DFT results

DFT-r2SCAN run on CaFe₂ScN₃ in P4̄m2 finished: mean atomic volume = 13 Å^3/atom
r²SCAN+rVV10 run on RaTe₃ in P4₂/ncm finished: mean atomic volume = 38 Å^3/atom
DFT-r2SCAN run on Ni2Mn3O8 in P-1 finished: mean atomic volume = 9 Å^3/atom
DFT-r2SCAN run on V₃O₄ in I4/mmm finished: mean atomic volume = 10 Å^3/atom
r²SCAN+U run on V7O12 in R3c finished: mean atomic volume = 10 Å^3/atom
DFT-PBEsol run on WMoO₆ in Fm3̄m finished: mean atomic volume = 14 Å^3/atom
DFT-r2SCAN run on NaPd2Al in Fm-3m finished: mean atomic volume = 15 Å^3/atom
DFT-r2SCAN run on Ta₃Pt₄C in Ama2 finished: mean atomic volume = 15 Å^3/atom
DFT-r2SCAN run on Sn3BN5 in P21/m finished: mean atomic volume = 12 Å^3/atom
DFT-r2SCAN run on SrCrTiO₆ in P1̄ finished: mean atomic volume = 14 Å^3/atom
DFT-r2SCAN run on Ga₂GeSb in I4̄2d finished: mean atomic volume = 26 Å^3/atom
DFT-PBEsol run on HfFeP in Pnma finished: mean atomic volume = 13 Å^3/atom
r²SCAN+rVV10 run on Zn₃HfS₅ in Pm finished: mean atomic volume = 21 Å^3/atom
r²SCAN+U run on CuFeSc2O5 in P63/mmc finished: mean atomic volume = 12 Å^3/atom
r²SCAN+rVV10 run on KP in P2₁2₁2₁ finished: mean atomic volume = 27 Å^3/atom; vs experiment: volume 27.59 Å³/atom (diffraction)
DFT-r2SCAN run on Fe₃Ge₂Si in P6/mmm finished: mean atomic volume = 14 Å^3/atom
r²SCAN+rVV10 run on Bi2O3 in Ia-3 finished: mean atomic volume = 17 Å^3/atom; vs experiment: Bi2O3 (P-421c): volume 16.88 Å³/atom (diffraction)
r²SCAN+rVV10 run on Mn₃CoP₃ in P4/nmm finished: mean atomic volume = 13 Å^3/atom
DFT-r2SCAN run on Pd₃B₂ in Pnnm finished: mean atomic volume = 12 Å^3/atom
DFT-r2SCAN run on NaY₄Co₅C₅ in P4₂/m finished: mean atomic volume = 15 Å^3/atom
DFT-r2SCAN run on K₂Na₃B₃ in P3̄m1 finished: mean atomic volume = 35 Å^3/atom
r²SCAN+U run on Cr₂NbO₆ in Pbcn finished: mean atomic volume = 10 Å^3/atom
DFT-r2SCAN run on CuGa₂Si₂ in P6₃/mmc finished: mean atomic volume = 18 Å^3/atom
r²SCAN+U run on BaTi₈O₁₆ in C2/c finished: mean atomic volume = 12 Å^3/atom